Simulation summary

DFT-PBEsol run on FeVP (F-43m, cubic) (remark: doubtful: the gap is so narrow that the bands may be inverted) finished: harmonic mean of the directional hole effective masses = 0.996 mₑ
PET-MAD-S 1.6 (machine-learned potential) run on RuIrAgMo (P3m1) finished: lowest zone-center optical phonon frequency (negative if imaginary) = 53.64 cm-1
PET-OMAD-S (machine-learned potential) run on NbTa3C4 (P4/mmm, tetragonal) finished: elastic modulus C44 = 104.8 GPa, VRH Poisson's ratio = 0.284, longitudinal sound speed in the polycrystalline material = 6.210 km/s, polycrystalline shear wave velocity = 3.409 km/s, Debye temperature from elastic constants = 509.3 K
DFT (r2SCAN) run on InAuPdSb (P3m1, trigonal) finished: ΔEf = -0.4 eV/atom
DFT-PBEsol run on Mo3Ti (Cmmm, orthorhombic) finished: density of states within about 0.2 eV of the Fermi energy = 0.873 states/eV per atom, mean Fermi velocity ⟨vF⟩ = 4.550 10⁵ m/s, Voigt–Reuss–Hill shear modulus = 93.54 GPa, Hill Young's modulus EH = 247.2 GPa, directionally averaged bare plasma frequency = 6.650 eV, orientationally averaged ρλ figure of merit = 6.770 10⁻¹⁶ Ω m²
DFT-PBEsol run on rorisite (CaFCl), ε_biax = -3% in the (001) plane finished: average electron effective mass = 0.64 mₑ
DFT-PBEsol run on wurtzite InN (P63mc), at 20 GPa finished: Voigt–Reuss–Hill shear modulus = 41.80 GPa, Hill Young's modulus EH = 118.0 GPa, elastic modulus C11 = 284.7 GPa, elastic modulus C12 = 204.8 GPa, elastic modulus C13 = 183.9 GPa, elastic modulus C33 = 281.7 GPa; vs measured: InN (P63mc): C11 225 GPa (film, grazing-incidence inelastic x-ray scattering), C13 108 GPa (film, grazing-incidence inelastic x-ray scattering), C33 265 GPa (film, grazing-incidence inelastic x-ray scattering); InN (P63mc) at ambient pressure: C12 104 GPa (298 K)
DFT-PBE run on RuCuAgTi (P4mm, tetragonal) finished: density of states within about 0.2 eV of the Fermi energy = 0.322 states/eV per atom, mean Fermi velocity ⟨vF⟩ = 3.872 10⁵ m/s
DFT-PBEsol run on Ta2TiC3 (I4/mmm) finished: density of states within about 0.2 eV of the Fermi energy = 0.308 states/eV per atom, directionally averaged bare plasma frequency = 6.748 eV, ab-plane unscreened plasma frequency = 6.776 eV, c-axis Drude plasma frequency = 6.692 eV, orientationally averaged ρλ figure of merit = 8.574 10⁻¹⁶ Ω m², ab-plane ρ × λ = 8.662 10⁻¹⁶ Ω m²
DFT (LDA) run on GaAlSb2 (R-3m) finished: theoretical bandgap = 0.0 eV
DFT-PBEsol run on rhombohedral Al4C3 (R-3m), +0.75% uniaxial strain along [0001] finished: average strain perpendicular to the loading direction = -0.087 %
PBEsol+D3(BJ) run on wurtzite ZnS (P63mc), +2% biaxial strain in the (0001) plane finished: harmonic mean of the directional hole effective masses = 0.404 mₑ, strain energy per atom = 7.257 meV per atom, mean in-plane normal stress in the tension-positive convention = 3.105 GPa; vs measured: unstrained ZnS (P63mc): hole mass 1.4 m_e (along c, top)
DFT-PBEsol run on α-NaN3 finished: lowest zone-center optical phonon frequency (negative if imaginary) = 122.0 cm-1
DFT (r2SCAN) run on Al2PAs (P3m1, trigonal), ε_biax = +2.4% in the (11-20) plane finished: average electron effective mass = 0.33 mₑ
DFT (r2SCAN) run on Li3Si (Pm-3m, cubic) finished: density of states within about 0.2 eV of the Fermi energy = 0.491 states/eV per atom, mean Fermi velocity ⟨vF⟩ = 6.834 10⁵ m/s, directionally averaged bare plasma frequency = 7.103 eV, orientationally averaged ρλ figure of merit = 8.102 10⁻¹⁶ Ω m²
DFT (LDA) run on Ga3AlP4 (P-43m, cubic) finished: ΔEf = -0.4 eV/atom